Compound & Symmetry & Theory & E$_f$ [eV atom⁻¹] & experiment \\
\hline
tetragonal K$_4$CdO$_2$F$_2$ & I4/mmm, #139 & r2SCANh & -1.97 & - \\
orthorhombic Cs$_2$AgAsSe$_4$ & Fddd, #70 & r2SCAN+rVV10 & -0.72 & - \\
TiMo4B15 & R3m & DFT (PBE) & -0.33 & - \\
Na2TiN2 & Ibam & HSEsol & -0.83 & - \\
MnFe2O2F4 & P42/mnm & HSE06+D3 & -2.37 & - \\
tetragonal LiAuI$_2$ & I$\bar{4}$2d, #122 & DFT (PBE) & -0.58 & - \\
MgCu2-type HfMo$_2$ & - & r2SCAN meta-GGA & -0.17 & formation enthalpy = -19.2 kJ/mol (powder, high-temperature direct synthesis calorimetry) \\
hexagonal Ti$_2$CdB$_2$ & P$\bar{6}$m2, #187 & r2SCAN meta-GGA & -0.67 & - \\